Computed values

Compound, Space group, Case, Method, Remark, Result, expt.
InAl2Sb3, Imm2, carriers: electrons, "PBEsol, with HSE06's band energies", -, "mobility of electrons along the most favourable axis, calculated with full matrix elements 800 cm2/V·s; electron mobility weighted by the density-of-states effective mass to the power 3/2 560 cm2/V·s; τ_m (electrons) 83 fs; n-type Seebeck coefficient magnitude predicted by that model for 10¹⁸ carriers/cm³ 430 μV K⁻¹; DOS effective mass m*_d of electrons with HSE06 band energies 0.85 m_0", -
La₃RhO₇, "Cmcm, no. 63", -, r²SCAN, the magnetic order is undecided, largest atomic magnetic moment 0.89 Bohr magnetons; volume magnetization μ_0M 0.15 T; min(E_non-FM) − E_FM 1 meV per magnetic atom, -
Hf₃C₂N, "C2/m, no. 12", -, r²SCAN, -, incompressibility 259 GPa, -
KReN₂, "P6₃/mmc, no. 194", -, HSE06, -, theoretical E_g 0.3 eV, -
ZrNb3N4, P-6m2, -, r²SCAN, -, crystallographic density D_x 7.90 g/cm^3; ΔE vs. competing phases 137 meV atom⁻¹; energy of cohesion 6.86 eV per atom; total DOS at the Fermi energy 0.42 per eV per atom, -
D022-TiGa₃, -, (001) facet, r²SCAN, -, surface energy 1.6 J/m², -
λ-Ta2O5, Pbam, -, r2SCANh, -, net magnetization 0.0 μB/atom, -
AlSiCN, Pmn21, -, r²SCAN, -, ε_elec from r2SCAN 5.37, -
cuspidine-type Gd₄Ga₂O₉, -, -, r²SCAN, -, E_form -3.2 eV per atom, -
orthorhombic YF3, Pnma, -, HSE06+D3, -, theoretical E_g 10.3 eV, -
NOF, "Pnma, no. 62", -, BSE on r2SCAN, -, linear dichroism at the O 1s absorption edge 13.82 Mb; BSE core-exciton binding energy of the first O K-edge peak 6.1 eV, -
TlBaYSi₃O₉, "P-1, no. 2", -, r²SCAN, -, average volume per atom 14 Å³/atom, -
Zr₆N₅, "C2/m, no. 12", -, r²SCAN, -, relative width of the superconducting gap distribution on the Fermi surface (r2SCAN functional) 43 %; ξ_0 (clean limit) 91 nm; r2SCAN London penetration depth λ_L in the clean limit 65 nm; λ⟨ω²⟩ (r2SCAN) 909 meV²; α²F-weighted log-average phonon energy from r2SCAN 30.7 meV, -
α-Zn3(PO4)2, C2/c, -, PBEsol, -, average volume per atom 13 Å³/atom, volume 12.80 Å³/atom (diffraction)
Cs₂TlCdGaTe₄, "P2₁2₁2₁, no. 19", -, HSE06, -, average volume per atom 41 Å³/atom, -
Tb₈P₂S₇, "P-31m, no. 162", -, "r2SCAN, for the best-conducting or the mean polarisation", -, lowest plasmon energy for the electric field along the most conductive direction or averaged over directions 1.94 eV, -
Fe₃Ge₄Sb₃, "Im-3m, no. 229", -, r²SCAN, -, average volume per atom 17 Å³/atom, -
PbPTe₃, "R-3, no. 148", (0001) facet, r2SCAN+rVV10, -, ionisation energy 5.4 eV, -
ScAs, "P-6m2, no. 187", -, "Boltzmann transport in two models of scattering (r2SCAN's bands fitted to HSE06's, with spin-orbit coupling)", -, two-signed S(600 K) 60 μV K⁻¹, -
Hg(IO3)2, P21/c, -, r2SCAN+rVV10, -, crystallographic density D_x 6.69 g/cm^3; ΔE vs. competing phases 16 meV atom⁻¹; energy of cohesion 2.69 eV per atom, -
V2SiTe4, P-1, -, r2SCAN+rVV10, -, theoretical E_g 0.9 eV, -
In₂GeS, "I-42d, no. 122", -, HSE06+D3, -, E_form -0.3 eV per atom, -
Pb₂FeTaO₆, "R3, no. 146", -, r2SCAN+U, -, incompressibility 117 GPa, -
wurtzite AlN, "P6₃mc, no. 186", "temperature: 300, grain: 20", r²SCAN, -, c-axis κ_lat at room temperature from first-principles Boltzmann transport (r²SCAN) 311.42 W/(m·K), thermal conductivity 285 W/(m K) (295 K)